Simulation summary

Crystal	Symmetry	measured	Functional	Result
WO2	R3m	-	HSE06	calculated minimum direct band gap 2.32 eV; calculated band-gap energy (incl. SOC) 1.62 eV
monoclinic F5OPSi	Cm, #8	-	HSE06+D3	calculated minimum direct band gap 7.45 eV; density 2.17 g/cm³; energy relative to competing phases 64 meV/atom
BiSb3Te6	P21/m	BiSb3Te6 (alloy, R-3m): band gap 0.17 eV (FTIR absorption edge)	HSE06	calculated minimum direct band gap 0.92 eV
monoclinic La3LuO13Si3Sr	P21, #4	-	r2SCAN	calculated minimum direct band gap 5.14 eV
rhombohedral HgIn2S4	R-3m, #166	HgIn2S4 (spinel, Fd-3m): density 5.79 g/cm³; HgIn2S4 (Fd-3m): smallest direct gap 1.75 eV (optical reflection)	HSE06+D3	calculated minimum direct band gap 0.80 eV; density 5.52 g/cm³; energy relative to competing phases 134 meV/atom
Ba3GeO4	Pmn21	-	HSE06	calculated minimum direct band gap 3.50 eV; density 5.55 g/cm³; energy relative to competing phases 128 meV/atom
cubic Mg2Sn	-	smallest direct gap 1.2 eV, density 3.53 g/cm³ (antifluorite)	r2SCANh	calculated minimum direct band gap 2.41 eV; density 3.62 g/cm³
chalcopyrite As2BeSn	-	-	HSE06	calculated minimum direct band gap 1.55 eV
cubic GaN	-	band gap 3.3 eV (zincblende, 0 K, direct)	r2SCAN	calculated minimum direct band gap 2.13 eV
rhombohedral Mg3N2	R3m, #160	Mg3N2 (Ia-3): band gap 2.8 eV	HSE06	calculated minimum direct band gap 2.32 eV
tetragonal AgGaP4Si2	I-42m, #121	-	HSE06+D3	calculated minimum direct band gap 1.38 eV; density 3.94 g/cm³
hexagonal HLaTe	P-6m2, #187	-	HSE06	calculated minimum direct band gap 2.90 eV
Ni5Ti3O12	R3	-	r2SCANh	calculated minimum direct band gap 1.83 eV; density 5.38 g/cm³; energy relative to competing phases 33 meV/atom
rhombohedral As3Cd3CsGeHg3Se12	R3, #146	-	HSE06	calculated minimum direct band gap 2.47 eV
orthorhombic AlMnSi	Fdd2, #43	-	HSE06	calculated minimum direct band gap 0.96 eV
tetragonal BiSb3Zn2	P41, #76	-	r2SCAN+rVV10	calculated minimum direct band gap 0.55 eV